HfSSe (P2₁/m, No. 11), two-dimensional crystal, 1 layer; DFT-LDA; computed bandgap 0.7 eV
AgAl₃ (Pm3̄m, No. 221), (111) face, 4.7 Å film; RPBE+D3; computed bandgap 0.0 eV
ZrHf (P6̄m2, No. 187), (112̄0) face, 6.3 Å film; DFT (PBEsol); computed bandgap 0.0 eV
TaAs2 (C2/m), (100) surface, 8.1 Å film; HSE06 hybrid DFT; computed bandgap 0.0 eV
NiPdGeSi, (010)-oriented film, about 12 Å thick (on the ordered crystal's own axes); WC; computed bandgap 0.0 eV
Ta₂O₅ (tantalum(V) oxide) (Cmmm, No. 65), (110) face, 11.0 Å film; HSE06@PBE; computed bandgap 4.2 eV; vs experiment: bulk Ta2O5 (phase not stated): band gap 4.0 eV
Co (cobalt), (111)-oriented film, about 8 Å thick, with Au for the outermost Co; PW91; computed bandgap 0.0 eV
4H-germanium, (0001) face, 20.0 Å film, hydrogen-capped; r2SCAN meta-GGA; computed bandgap 0.4 eV
orthorhombic InS (Pnnm); GW (G₀W₀@PBE); computed bandgap 1.5 eV; vs experiment: band gap 2.11 eV (orthorhombic, single crystal, 10 K, optical absorption)
Nb (niobium metal), (110) face, 9.2 Å film; SCAN; computed bandgap 0.0 eV; vs experiment: bulk Nb (Im-3m): band gap 0 eV (a metal, no gap)
Cu₂O (dicopper oxide) (Pn3̄m, No. 224); RPBE; computed bandgap 0.6 eV; vs experiment: band gap 2.2 eV (0 K)
anti-CdCl2-type cesium monoxide; r2SCAN meta-GGA; computed bandgap 1.3 eV; vs experiment: band gap 2.0 eV
CuBS₂ (I4̄2d, No. 122); revTPSS; computed bandgap 1.7 eV; vs experiment: band gap 3.61 eV (powder, UV-Vis diffuse reflectance)
CoMnAs2 (Pmn21), (100) surface, 5.2 Å film; DFT-LDA; computed bandgap 0.0 eV
Si2P2O (Cmc21); DFT-LDA; computed bandgap 1.5 eV
Cd₃SeS₂ (Imm2, No. 44); optB88-vdW; computed bandgap 0.7 eV